Simulation summary

Task: estimate the DFT-PBEsol result for Ge1 O8 Si1 Sn2 in Pm.
Answer: shortest O–X distance (X in the first shell) 1.759 Å and d_max from O to its first coordination shell 2.278 Å

In experiments on Mo1 S1 Se1 (P3m1), the band gap is 1.96 eV (film, 1 layer, 13 K, scanning tunnelling spectroscopy).
Task: estimate the HSE06@PBE result for Mo1 S1 Se1 in P3m1.
Answer: calculated VBM–CBM gap 1.1 eV

Task: estimate the B3LYP result for Cu1 Lu3 S3 Te2 in P-62m (+3% isotropic strain within the (10-10) plane).
Answer: calculated minimum direct energy gap 2.746 eV

Task: estimate the PET-OMat-S (machine-learned potential) result for HfTi2NiSi4 in Pm (-1% biaxial strain in the (010) plane).
Answer: cell volume per atom 15 A^3/atom

Q: What does SCAN give for a free-standing 2D crystal of Cd1 I4 Sn1 (lattice fixed to that of PbSnI4)?
A: The E_vac − E_VBM is 6.3 eV.

Task: estimate the GFN1-xTB (tight binding) result for Ge2 Si3 in C2/m (+1% isotropic strain within the (001) plane) (remark: doubtful: the gap is so narrow that the bands may be inverted).
Answer: hole effective mass (harmonic mean over directions) 0.221 m₀

Q: What does DFT-PBE give for LaLuO3 in P3m1 (-0.8% biaxial strain in the (0001) plane)?
A: The E_strained − E_unstrained is 1.683 meV per atom and the average in-plane normal stress (+ tensile, − compressive) is -2.163 GPa.

Measurements on unstrained NaOH (orthorhombic, Cmcm) find a refractive index of 1.47 (at 589 nm, middle principal value).
Q: What does PBE+D3(BJ) give for monoclinic NaOH (-3% strain applied along the [100] axis)?
A: The average high-frequency dielectric constant is 2.336 and the direction-averaged n(0) is 1.528.

When Ba2BiTaO6 (R-3) is measured, the band gap is 3.2 eV (film, 40 nm, optical absorption).
Q: What does GW (G₀W₀@PBE) give for cubic Ba2BiTaO6 in Fm-3m?
A: The calculated minimum direct energy gap is 3.594 eV.

Q: What does LAK give for cubic antiperovskite Sr3SnO?
A: The cell volume per atom is 28 A^3/atom.

As measured, O2 Ti1 (phase not stated) has a refractive index of 2.71. As measured, O2 Ti1 (rutile, P42/mnm) has an electronic permittivity of 7.33 (low temperature) and a size of the birefringence of 0.287 (mean value).
Q: What does DFT-PBEsol give for O2 Ti1 in P3221?
A: The average high-frequency dielectric constant is 3.663, the direction-averaged n(0) is 1.914 and the optical anisotropy Δn (ne − no) is 0.036.

Q: What does MACE-MPA-0 (machine-learned potential) give for Cu2 Hf1 Se4 Zn1 in I-4 (-2% strain applied along the [001] axis)?
A: The E_strained − E_unstrained is 0.928 meV per atom and the uniaxial normal stress (compression negative) is -0.609 GPa.